MACE-MPA-0 (machine-learned potential) gives Ni4HfSrSi4 [#12] ((010)-plane biaxial strain: +3%) a volume of 15.5 Å³/atom.

DFT (PBE) gives ordered Hf0.5Zr0.5Se2 [#7] ((010)-plane biaxial strain: +1%) a volume of 23.6 Å³/atom.

DFT (PBE) predicts that Co4WTa [#216] has a volume of 12.3 Å³/atom.

SevenNet-l3i5+D3(BJ) (machine-learned potential) gives zinc telluride [#186] a volume of 28.3 Å³/atom. In experiments on ZnTe (F-43m), the volume is 28.08 Å³/atom (diffraction).

PET-OMAD-S (machine-learned potential) predicts that cubic cadmium telluride ((001)-plane biaxial strain: +0.75%) has a volume of 34.4 Å³/atom. Experiment gives unstrained CdTe (F-43m) a volume of 34.01 Å³/atom (diffraction).

DFT (PBE) gives Mo3NbTa [#160] (uniaxial strain ∥ [1-100]: +3.6%) a volume of 16.8 Å³/atom.

DFT (PBE) gives ordered Mg0.5Zn0.5O [#156] (P3m1 ordering, 50% unlike pairs) a volume of 12.3 Å³/atom.

DFT (PBE) predicts that NbHfC2 [#123] has a volume of 11.9 Å³/atom.